DFT results

## MgZnO<sub>2</sub> (space group R-3m), (0001) in-plane biaxial strain of -1.5%
MACE-MPA-0 (machine-learned potential) results
remark: without LO-TO splitting
highest Γ-point phonon frequency: 526 cm-1

## Ca2ZrPbO6 (space group P4/mmm)
LDA results
remark: without LO-TO splitting
highest Γ-point phonon frequency: 842 cm-1

## TlSe-type TlInS2 (space group I4/mcm)
r²SCAN results
remark: without LO-TO splitting
highest Γ-point phonon frequency: 337 cm-1

## alpha-SnO (space group P4/nmm), -1.2% biaxial strain in the (001) plane
r2SCAN+D3(BJ) results
remark: without LO-TO splitting
highest Γ-point phonon frequency: 500 cm-1

## WMoS2Se2 (space group P-6m2), +3.6% biaxial strain in the (0001) plane
PBE+D3(BJ) results
remark: without LO-TO splitting
highest Γ-point phonon frequency: 434 cm-1

## NbSn<sub>2</sub>S<sub>6</sub> (space group P-3m1), at 6 GPa
LDA results
remark: without LO-TO splitting
highest Γ-point phonon frequency: 392 cm-1

## RuN (space group F-43m)
PET-MAD-S 1.6 (machine-learned potential) results
remark: without LO-TO splitting
highest Γ-point phonon frequency: 588 cm-1

## TaSi<sub>3</sub>C<sub>2</sub>Ge<sub>2</sub> (space group P3m1)
PET-MAD-S 1.6 (machine-learned potential) results
remark: without LO-TO splitting
highest Γ-point phonon frequency: 737 cm-1

## Ba<sub>2</sub>LaCu<sub>2</sub>InO<sub>7</sub> (space group Pmm2)
MACE-MPA-0 (machine-learned potential) results
remark: without LO-TO splitting
highest Γ-point phonon frequency: 503 cm-1

## Mn6TaPtN2 (space group P4/mmm)
PET-OMat-S (machine-learned potential) results
remark: without LO-TO splitting
highest Γ-point phonon frequency: 602 cm-1

## SnGeHf<sub>2</sub>O<sub>8</sub> (space group Cmm2)
SevenNet-0+D3(BJ) (machine-learned potential) results
remark: without LO-TO splitting
highest Γ-point phonon frequency: 783 cm-1

## Si (space group I-43m), +3.6% uniaxial strain along [001]
PBE results
remark: without LO-TO splitting
highest Γ-point phonon frequency: 498 cm-1
observed: unstrained Si (diamond, Fd-3m): highest zone-centre phonon = 520.2 cm⁻¹ (single crystal, 298 K, Raman scattering)

## InAlSb2 (space group P-4m2), at 4 GPa
PBEsol results
remark: without LO-TO splitting
highest Γ-point phonon frequency: 330 cm-1

## rutile HfO<sub>2</sub>
PBEsol results
remark: without LO-TO splitting
highest Γ-point phonon frequency: 799 cm-1
observed: HfO2 (monoclinic, P21/c): highest zone-centre phonon = 774 cm⁻¹ (highest Raman-active mode, Raman spectroscopy)

## SiC (space group P-6m2), +2.4% biaxial strain in the (0001) plane
r2SCAN+rVV10 results
remark: without LO-TO splitting
highest Γ-point phonon frequency: 934 cm-1
observed: unstrained SiC (3C (zinc blende), F-43m): highest zone-centre phonon = 797.5 cm⁻¹ (292 K, FTIR reflectance)

## Cs2Pt3S2Se2 (space group Fmm2), +1.5% uniaxial strain along [100]
SevenNet-l3i5 (machine-learned potential) results
remark: without LO-TO splitting
highest Γ-point phonon frequency: 306 cm-1

## NiAs-type PtBi (space group P63/mmc)
PBEsol results
remark: without LO-TO splitting
highest Γ-point phonon frequency: 172 cm-1

## LiRhAl<sub>2</sub> (space group Fm-3m), (001) in-plane biaxial strain of +2%
r²SCAN results
remark: without LO-TO splitting
highest Γ-point phonon frequency: 459 cm-1

## ScCdInO4 (space group R3m)
PBEsol results
remark: without LO-TO splitting
highest Γ-point phonon frequency: 575 cm-1

## In<sub>8</sub>P<sub>3</sub>As<sub>5</sub> (space group Amm2)
GFN1-xTB (tight binding) results
remark: without LO-TO splitting
highest Γ-point phonon frequency: 338 cm-1

## Au<sub>2</sub>AlSn (space group P-6m2), uniaxial strain ∥ [0001]: -0.75%
revPBE results
remark: without LO-TO splitting
highest Γ-point phonon frequency: 186 cm-1

## GaS, 2D slab
PBE results
remark: without LO-TO splitting
highest Γ-point phonon frequency: 348 cm-1

## Fe<sub>2</sub>CoPt (space group Pmm2)
EAM (force field) results
remark: doubtful: it relaxed to a cell whose proportions differ from the given one's by over 8%; without LO-TO splitting
highest Γ-point phonon frequency: 316 cm-1

## CsInHf2O6 (space group P4/mmm), at 3 GPa
MACE-MPA-0 (machine-learned potential) results
remark: without LO-TO splitting
highest Γ-point phonon frequency: 745 cm-1

## NiBr<sub>2</sub> (space group R-3m), (0001) in-plane biaxial strain of +2.4%
CHGNet 0.3.0+D3(BJ) (machine-learned potential) results
remark: without LO-TO splitting
highest Γ-point phonon frequency: 150 cm-1

## WMoS4 (space group P-6m2), +2% biaxial strain in the (0001) plane, other dimensions held
PBE+D3(BJ) results
remark: without LO-TO splitting
highest Γ-point phonon frequency: 458 cm-1

## KScSn2O6 (space group Amm2)
MACE-MPA-0+D3(BJ) (machine-learned potential) results
remark: without LO-TO splitting
highest Γ-point phonon frequency: 762 cm-1

## InAlC (space group F-43m)
r2SCAN+SOC results
remark: without LO-TO splitting
highest Γ-point phonon frequency: 216 cm-1

## CsNaSn<sub>2</sub>Cl<sub>6</sub> (space group P4/mmm)
PET-OMat-S (machine-learned potential) results
remark: without LO-TO splitting
highest Γ-point phonon frequency: 232 cm-1

## Sc7GaN8 (space group Cmmm)
PET-OMAD-S (machine-learned potential) results
remark: without LO-TO splitting
highest Γ-point phonon frequency: 654 cm-1

## Tl<sub>3</sub>SbS<sub>3</sub> (space group R3m), uniaxial strain ∥ [11-20]: +0.75%
r²SCAN results
remark: without LO-TO splitting
highest Γ-point phonon frequency: 323 cm-1
observed: unstrained Tl3SbS3 (R3m): highest zone-centre phonon = 326 cm⁻¹ (powder, 77 K, infrared absorption)

## Mn<sub>3</sub>Co<sub>6</sub>In<sub>2</sub>Sb (space group P-3m1)
PET-OMat-S (machine-learned potential) results
remark: without LO-TO splitting
highest Γ-point phonon frequency: 245 cm-1